Computed values

neodymium niobate (space group P2_1/c)
functional: HSE06
remark: 4f levels left out
computed minimum direct band gap: 4.91 eV

Ba3InSe4Cl (space group I4/mcm)
functional: HSE06
computed minimum direct band gap: 3.37 eV

SrBiTe2Br (space group P3m1)
functional: HSE06+D3
computed minimum direct band gap: 2.01 eV
theoretical density: 6.11 g/cm^3
energy relative to the most stable decomposition products: 70 meV/atom

Ruddlesden-Popper Ba2SnO4 (space group I4/mmm)
functional: HSE06
computed minimum direct band gap: 4.81 eV
computed SOC-corrected band gap: 4.45 eV
theoretical density: 6.64 g/cm^3
energy relative to the most stable decomposition products: -31 meV/atom
lab value: Ba2SnO4 (I4/mmm): density 6.4 g/cm³ (nanostructure, experimental, nanocrystalline powder, hydrostatic in toluene)

ordered BiI0.5Cl0.5 (space group C2/m)
functional: HSE06
computed minimum direct band gap: 1.30 eV

double perovskite Sr2AlTaO6 (space group Fm-3m)
functional: HSE06
computed minimum direct band gap: 5.23 eV

AgAuI2 (space group C2)
functional: LDA
computed minimum direct band gap: 1.55 eV

Cs2LuCuBr6 (space group Fm-3m)
functional: HSE06
computed minimum direct band gap: 4.07 eV

Pb2SnF6 (space group Pcc2)
functional: HSE06
computed minimum direct band gap: 4.54 eV
computed SOC-corrected band gap: 4.24 eV

Rb3PdH3 (space group P4/mmm)
functional: r2SCAN+rVV10
computed minimum direct band gap: 1.42 eV

dipotassium oxide (space group Pnma)
functional: HSE06
computed minimum direct band gap: 3.83 eV

La3YI2O12Cl2 (space group P2)
functional: r²SCAN
computed minimum direct band gap: 3.28 eV

Ta2Pt3Se8 (space group Pbam)
functional: HSE06
computed minimum direct band gap: 1.32 eV

zinc selenite (space group P2_1/c)
functional: HSE06
computed minimum direct band gap: 5.75 eV

ordered Cs0.2Na0.2Li0.6Cl (space group Pm)
functional: HSE06
computed minimum direct band gap: 6.49 eV

K3BaHTe2 (space group I4mm)
functional: HSE06
computed minimum direct band gap: 2.69 eV

Bi2InSe4I (space group R3m)
functional: HSE06
computed minimum direct band gap: 1.43 eV

Li3Au2I5 (space group C222)
functional: HSE06
computed minimum direct band gap: 3.33 eV
computed SOC-corrected band gap: 2.85 eV

Na3H(OH)2 (space group C2)
functional: r²SCAN
computed minimum direct band gap: 5.23 eV

La3MgON3 (space group R3m)
functional: r²SCAN
computed minimum direct band gap: 1.23 eV

Sr3GeS4 (space group Cm)
functional: HSE06
computed minimum direct band gap: 2.74 eV

radium fluoride (space group Fm-3m)
functional: HSE06
computed minimum direct band gap: 8.08 eV

Tl2SeO3 (space group P321)
functional: HSE06
computed minimum direct band gap: 3.44 eV

BaAl2Se4 (space group Cccm)
functional: r²SCAN
computed minimum direct band gap: 3.66 eV

bismuth orthoborate (space group R3m)
functional: HSE06
computed minimum direct band gap: 4.91 eV

SiNI (space group Pca2_1)
functional: HSE06
computed minimum direct band gap: 3.57 eV

vanadium(V) oxide (space group Pnma)
functional: r2SCAN+rVV10
computed minimum direct band gap: 1.68 eV
lab value: V2O5 (Pmmn): smallest direct gap 2.3 eV (powder, diffuse reflectance)

Li2ZnF4 (space group Cmmm)
functional: HSE06
computed minimum direct band gap: 7.62 eV

ilmenite-type TiSnO3 (space group R-3)
functional: r²SCAN
computed minimum direct band gap: 1.87 eV

zinc cyanamide (space group P3_121)
functional: HSE06
computed minimum direct band gap: 4.65 eV

RbPbIBr2 (space group P4/mbm)
functional: HSE06
computed minimum direct band gap: 2.14 eV

NiPS4 (space group P4_2/mcm)
functional: r²SCAN
computed minimum direct band gap: 0.26 eV